{"compound": "AgRhS2", "space_group": "R-3m", "system": "(01-12) face", "method": "r2SCAN+rVV10", "IP [eV]": 5.57}
{"compound": "EuIn30SnAs32", "space_group": "P-43m", "method": "r2SCAN+rVV10", "formation energy per atom [eV atom⁻¹]": -0.36}
{"compound": "K5Ba3Bi4Hf4O24", "space_group": "P-42m", "method": "r²SCAN", "G [GPa]": 93, "Young's modulus [GPa]": 231}
{"compound": "La3NbO7", "space_group": "Pnma", "method": "HSE", "magnetization M [Bohr magnetons per atom]": 0.00}
{"compound": "Ca3V2O8", "space_group": "R-3c", "system": "(10-10) face", "method": "r²SCAN", "remark": "perhaps lowered by a distortion", "surface energy [J m-2]": 0.96}
{"compound": "La2O3", "space_group": "R-3m", "method": "r²SCAN", "G [GPa]": 34, "Young's modulus [GPa]": 94}
{"compound": "Pd2Pt5Hg2Bi4Te2", "space_group": "R-3m", "method": "r²SCAN", "mean atomic volume [Å^3/atom]": 22.5}
{"compound": "ZnBeS2", "space_group": "Pna21", "system": "(100) face", "method": "r²SCAN", "surface energy [J m-2]": 0.55}
{"compound": "BiScSnO6", "space_group": "P42nm", "system": "(110) face", "method": "band alignment in G0W0 (on r2SCAN's bands)", "quasiparticle ionisation energy (IE) from G_0W_0 [eV]": 9.00, "G0W0 electron affinity of the most stable surface [eV]": 6.37}
{"compound": "CuGaCOCl4", "space_group": "P-1", "system": "(001) surface", "method": "r2SCAN+rVV10", "surface energy [J m-2]": 0.10}
{"compound": "double perovskite Ba2ZnWO6", "method": "a hybrid's calculation of manganese's light (HSE06 ΔSCF on r2SCAN+U's structure, scaled to measurement)", "luminescence energy of divalent manganese [eV]": 1.63}
{"compound": "KSr2Nb3Os8Sn5", "space_group": "P4/mmm", "method": "r²SCAN", "largest atomic magnetic moment [μ_B]": 0.06, "volume magnetization μ_0M [T]": 0.01, "spin polarization ratio at the Fermi energy (absolute value) [%]": 63}
{"compound": "LiZnBeAlS4", "space_group": "Pc", "method": "r²SCAN", "mean atomic volume [Å^3/atom]": 18.2}
{"compound": "Ba2EuZn2", "space_group": "Cmcm", "method": "r²SCAN", "formation energy per atom [eV atom⁻¹]": -0.16}
{"compound": "Ca6Cu16Al7", "space_group": "Fm-3m", "method": "r²SCAN", "G [GPa]": 46, "Young's modulus [GPa]": 116}
{"compound": "Ni4Cu7Zn", "space_group": "P63", "method": "r²SCAN", "remark": "the magnetic order is undecided", "magnetization M [Bohr magnetons per atom]": 0.09}